Simulation summary

Crystal & Space group & Case & Method & Remark & Result & observed \\
\hline
In2SeS & P63mc & neutral In vacancy (site 2 of 4), 48-atom cell & DFT (LDA) & doubtful & M$_{tot}$ per cell 0.324 μB; highest spin moment of any atom 0.036 μB & - \\
CoNi$_2$ & - & film with its surfaces parallel to the (001) planes, about 12 Å thick ({111} on the underlying cubic axes), with Pt for the outermost Ni & DFT-r2SCAN & - & workfunction 5.42 eV & - \\
β-MoSi2 & P6222 & Fe substituting for Mo, 1 in 9 & DFT-r2SCAN & - & M$_{tot}$ per cell 2 μB; highest spin moment of any atom 2.051 μB & - \\
ZrW$_2$MoN$_2$ & P4mm & - & DFT-HSE06 & - & elastic constant C$_{33}$ 329.4 GPa; elastic constant C$_{44}$ 105.8 GPa; Poisson's ratio (Voigt–Reuss–Hill average) 0.364 & - \\
Cs2IrCl4Br2 & I4/mmm & Sb_Ir defect, substituted fraction x = 1/4 & DFT-r2SCAN & - & a 7.571 Å; lattice constant c 10.08 Å; doped-site bond distance d$_{avg}$, averaged over the 6 nearest neighbours 2.465 Å; relative change in volume per atom 1.747 % & - \\
Mg3MnO4 & I4/mmm & (100) surface, 4.3 Å film & HSE12 & not the ground state; doubtful: this k-mesh is coarse for a metal & electron affinity 1.58 eV & - \\
In$_6$AlP$_5$Sb$_2$ & P1 & - & DFT-HSE06 & - & theoretical width of the largest electronic gap close to E$_F$ 0.832 eV; theoretical occupied-unoccupied gap 0.832 eV & - \\
RbH$_2$SeI & Pmma & Cl$_{I}$ defect, 12.5% Cl & DFT-HSE06 & - & theoretical width of the largest electronic gap close to E$_F$ 4.463 eV; theoretical occupied-unoccupied gap 4.463 eV & - \\
La$_2$RuAlO$_6$ & R$\bar{3}$ & - & DFT-PBEsol & without LO-TO splitting & highest phonon wavenumber at q = 0 (without LO–TO splitting) 737 cm⁻¹ & - \\
NbW3S8 & R-3m & - & rev-vdW-DF2 & doubtful: the cell and its end members may not have kept one structure & energy of mixing ΔE$_{mix}$ (reference states: NbS$_2$ and WS$_2$, both in space group R$\bar{3}$m) -7.705 meV per atom & - \\
(0 0 1)-oriented LuSn$_2$ surface & Cmcm & 4.3 Å film & DFT-r2SCAN & - & nearest-neighbor distance averaged over all atoms 2.985 Å; slab thickness between the outermost nuclei 2.507 Å; minimum distance between any two atoms 2.858 Å & - \\
BaPtGe$_3$ & I4mm & Pd$_{Pt}$ defect, 1 in 5 & r2SCAN+rVV10 & - & substitutional energy 0.43 eV & - \\
Mg$_2$Pt$_4$AlSi$_3$ & P$\bar{4}$m2 & neutral Pt$_{Si}$ defect (8-fold site), 40-atom cell, from the pure elements & PET-OMat-S (machine-learned potential) & - & ΔE$_f$ -1.01 eV & - \\
V$_2$ReMoS$_8$ & Pmm2 & neutral Vac$_{S}$ defect (next to 2 Mo and 1 V), 24-atom cell & rVV10 & - & N(E) within ~0.4 eV of E$_F$ 0.327 states/eV per atom; spin polarization near the Fermi level -1.94 %; M$_{tot}$ per cell 0.241 μB; highest spin moment of any atom 0.132 μB & - \\
(1 1 0)-oriented Ta$_5$Mo$_4$ surface & I4/mmm & 20.4 Å film & DFT-HSE06 & doubtful: the k-mesh, or the interpolation on it, may be too coarse & workfunction 4.85 eV & - \\
HfZr6N7 & C2/m & neutral O interstitial, 28-atom cell & HSE12s & - & N(E) within ~0.4 eV of E$_F$ 0.238 states/eV per atom & - \\
(0 0 1)-oriented Pd$_2$Au$_2$AgCu$_2$ surface & C2/m & 5.9 Å film & optB88-vdW & - & workfunction 5.03 eV & - \\
(1 0 1)-oriented Y$_4$AgZn surface & P4/mmm & 10.2 Å film & r2SCAN+rVV10 & - & theoretical band gap 0.00 eV & - \\
delta-Ni$_2$Al$_3$ & - & - & PBEsol+DMFT & - & long-time d-shell moment in the paramagnet (maximum over sites) 0.020 μB; maximum short-time (τ = 0) d-shell moment 0.939 μB; quasi-particle mass in units of the bare band mass 1.101 & - \\
MgCrO$_3$ & R$\bar{3}$ & - & DFT (LDA) & - & magnetic moment 0.40 Bohr magnetons per atom & - \\
Ti$_3$PtSi$_4$ & Pm & neutral V$_{Pt}$ defect, 32-atom cell & DFT-r2SCAN & - & mean outward displacement of first-shell atoms from the defect site -0.152 Å; largest displacement magnitude among host-lattice atoms 0.564 Å & - \\
WRhPtNi & I-4m2 & (100) surface, 3.8 Å film & DFT-PBEsol & - & workfunction 5.26 eV & - \\
SrCaPd$_2$Ag$_2$ & Imm2 & - & DFT-r2SCAN & - & density ρ 7.347 g/cm³; nearest-neighbor distance averaged over all atoms 2.943 Å; mean bond length at the Ca site for 16-fold coordination 3.334 Å; mean bond length at the Sr site for 16-fold coordination 3.335 Å & - \\
In$_2$Ga$_3$Al$_3$Sb$_8$ & P1 & Te$_{Sb}$ defect (site 6 of 8), 1 in 16 & DFT-HSE06 & doubtful: the k-mesh, or the interpolation on it, may be too coarse & theoretical width of the largest electronic gap close to E$_F$ 0.658 eV & - \\
Cd$_3$Se$_2$Te & Fdd2 & S$_{Se}$ defect (site 2 of 3), 1 in 8 & DFT-r2SCAN & - & a 8.845 Å; cell length b 26.54 Å; lattice constant c 12.49 Å; doped-site bond distance d$_{avg}$, averaged over the 4 nearest neighbours 2.568 Å; relative change in volume per atom -1.029 % & - \\
(1 0 1)-oriented Co$_3$Si surface & I4/mcm & 6.0 Å film & DFT-HSE06 & doubtful & workfunction 4.58 eV & - \\
(1 1 0)-oriented Sc$_5$SiS$_4$ surface & I4/m & 11.6 Å film & MS-B86bl & doubtful: it includes the strain energy of another functional's geometry & E$_{surf}$ 0.75 J m-2 & - \\
ZrO$_2$ & Pnma & - & PET-OMat-S+D3(BJ) (machine-learned potential) & - & V/N 14.2 A^3/atom & ZrO2 (P21/c): volume = 11.73 Å³/atom (298 K, diffraction) \\
Ga$_4$Al$_2$AsSb$_5$ & C2 & - & DFT-PBEsol & - & ΔE$_f$ -0.15 eV atom⁻¹ & - \\
PtGeSb & P21/c & - & DFT-HSE06 & doubtful: it includes the strain energy of another functional's geometry & ΔE$_f$ -0.56 eV atom⁻¹ & - \\
Ti$_3$In & - & film with its surfaces parallel to the (001) planes, about 10 Å thick ({10-10} on the underlying hexagonal axes) & DFT-PBEsol & - & a 4.739 Å; cell length b 5.655 Å; nearest-neighbor distance averaged over all atoms 2.797 Å; thickness d from the bottommost to the topmost atom 8.855 Å & - \\
GeC & P3m1 & P$_{C}$ defect (site 4 of 5), 1 in 15 & DFT-r2SCAN & - & substitutional energy 1.97 eV & - \\